Computed values

| Compound | Space group | Case | Method | Remark | Result | experimental value |
|---|---|---|---|---|---|---|
| LiZn2GaSe4 | I-42m | Sn substituting for Ga, 1 in 4 | DFT-r2SCAN | doubtful | calculated widest DOS gap near the Fermi level EF 1.323 eV | - |
| LiLa₂FeO₆ | #148 | Zr-for-La substitution, on 1 of 8 sublattice sites | DFT-r2SCAN | not the ground state | calculated widest DOS gap near the Fermi level EF 1.022 eV; calculated E_gap (HOMO-LUMO) 0.069 eV | - |
| Sr₃VN₃ | #63 | neutral missing Sr atom (site 2 of 2), periodic cell with 28 atoms | evGW0@r²SCAN | doubtful | calculated widest DOS gap near the Fermi level EF 1.028 eV; calculated E_gap (HOMO-LUMO) 1.028 eV | - |
| Ga3P2As | Pmn21 | Sb substituting for As, 1 in 4 | DFT-PBEsol | - | calculated widest DOS gap near the Fermi level EF 0.747 eV; calculated E_gap (HOMO-LUMO) 0.747 eV | - |
| MgY2GeO6 | R-3 | neutral Ge vacancy, 40-atom cell | DSH | doubtful: the run may have ended in a false, metastable or unconverged electronic or spin state | calculated widest DOS gap near the Fermi level EF 3.973 eV; calculated E_gap (HOMO-LUMO) 0.000 eV; maximum local spin moment 0.629 Bohr magnetons | - |
| Al₄CN₂O | #121 | neutral N on the C site, periodic cell with 40 atoms | DFT-r2SCAN | - | calculated widest DOS gap near the Fermi level EF 2.465 eV; calculated E_gap (HOMO-LUMO) 0.000 eV | - |
| TeSO₄ | #9 | neutral missing O atom (site 4 of 4), periodic cell with 24 atoms | DFT-HSE06 | - | calculated widest DOS gap near the Fermi level EF 3.179 eV; calculated E_gap (HOMO-LUMO) 3.179 eV | - |
| SiO₂ | #122 | Au-for-Si substitution, on 1 of 16 sublattice sites | DFT-HSE06 | - | calculated widest DOS gap near the Fermi level EF 2.879 eV; calculated E_gap (HOMO-LUMO) 0.975 eV; total magnetization of the cell 1 Bohr magnetons; maximum local spin moment 0.265 Bohr magnetons | undoped SiO2 (quartz, P3121): band gap = 9.0 eV (approximate) |
| Ga₂AlN₃ | #20 | neutral missing Ga atom (site 1 of 2), periodic cell with 48 atoms | HISS | - | calculated widest DOS gap near the Fermi level EF 1.725 eV; calculated E_gap (HOMO-LUMO) 1.451 eV; total magnetization of the cell 3 Bohr magnetons; maximum local spin moment 0.591 Bohr magnetons | Ga2AlN3 (alloy, P63mc): band gap = 4.09 eV (film, photoluminescence peak) |
| Ga₅AlN₅As | #143 | neutral missing Ga atom (site 3 of 3), periodic cell with 36 atoms | DFT-HSE06 | - | calculated widest DOS gap near the Fermi level EF 1.445 eV; calculated E_gap (HOMO-LUMO) 0.204 eV; total magnetization of the cell 3 Bohr magnetons; maximum local spin moment 0.585 Bohr magnetons | - |
| ZnN₆ | #5 | - | DFT-HSE06 | - | calculated widest DOS gap near the Fermi level EF 4.980 eV; calculated E_gap (HOMO-LUMO) 4.980 eV | - |
| 15R-SiC | R3m | Sn substituting for Si (site 3 of 5), 1 in 20 | DFT-HSE06 | - | calculated widest DOS gap near the Fermi level EF 2.684 eV; calculated E_gap (HOMO-LUMO) 2.684 eV | undoped SiC (15R, R3m): band gap = 3.02 eV |
| LiCu₂TaSe₄ | #111 | - | DFT (LDA) | - | calculated widest DOS gap near the Fermi level EF 1.565 eV; calculated E_gap (HOMO-LUMO) 1.565 eV | - |
| Zn₆SSe₂Te₃ | #8 | Sb-for-Se substitution (site 2 of 2), on 1 of 4 sublattice sites | DFT-PBEsol | doubtful | calculated widest DOS gap near the Fermi level EF 0.324 eV | - |
| ScAl₄N₅ | #119 | Sr-for-Sc substitution, on 1 of 5 sublattice sites | DFT-HSE06 | - | calculated widest DOS gap near the Fermi level EF 2.778 eV; calculated E_gap (HOMO-LUMO) 0.259 eV; total magnetization of the cell 1 Bohr magnetons; maximum local spin moment 0.156 Bohr magnetons | Al0.8Sc0.2N (alloy, P63mc): band gap = 5.0 eV (film, absorption edge from spectroscopic ellipsometry) |
| Al5B2N7 | R3m | C substituting for N (site 5 of 7), 3.57% C | MGGAC | - | calculated widest DOS gap near the Fermi level EF 2.679 eV; calculated E_gap (HOMO-LUMO) 0.000 eV | - |
| SrMg₂H₆ | #162 | Au-for-Mg substitution, on 1 of 6 sublattice sites | CAM-B3LYP | doubtful | calculated widest DOS gap near the Fermi level EF 3.699 eV | - |
| SC16 GaAs | - | Li-for-Ga substitution, on 1 of 32 sublattice sites | DFT-HSE06 | doubtful | calculated widest DOS gap near the Fermi level EF 0.403 eV | undoped GaAs (F-43m): band gap = 1.42 eV (298 K, direct) |
| Cd4Zn4SSe7 | Pm | Hg substituting for Cd (site 4 of 4), 1 in 8 | DFT-r2SCAN | - | calculated widest DOS gap near the Fermi level EF 1.181 eV; calculated E_gap (HOMO-LUMO) 1.181 eV | - |
| LuAlB2O6 | R-3 | Sn substituting for Al, 1 in 4 | DD-PBE0 | - | calculated widest DOS gap near the Fermi level EF 4.233 eV; calculated E_gap (HOMO-LUMO) 2.337 eV; total magnetization of the cell 1 Bohr magnetons; maximum local spin moment 0.287 Bohr magnetons | - |
| α-Li₃Sb | - | Hg-for-Li substitution (9-fold site), 4.17% Hg-doped | r²SCAN+rVV10 | doubtful: the moment doesn't fit the electron count, so bands are partly filled on this k-mesh | calculated widest DOS gap near the Fermi level EF 0.215 eV; calculated E_gap (HOMO-LUMO) 0.000 eV | undoped Li3Sb (α, Na3As type, P63/mmc): band gap = 1.0 eV (thermal gap, approximate) |
| Mg₂CuInS₄ | #121 | Cd-for-Cu substitution, on 1 of 4 sublattice sites | DFT (LDA) | - | calculated widest DOS gap near the Fermi level EF 0.826 eV; calculated E_gap (HOMO-LUMO) 0.000 eV | - |
| B₂NP | #115 | - | sX-LDA | - | calculated widest DOS gap near the Fermi level EF 1.647 eV; calculated E_gap (HOMO-LUMO) 1.647 eV | - |
| LiBeN | #14 | - | DFT (LDA) | - | calculated widest DOS gap near the Fermi level EF 2.778 eV; calculated E_gap (HOMO-LUMO) 2.778 eV | - |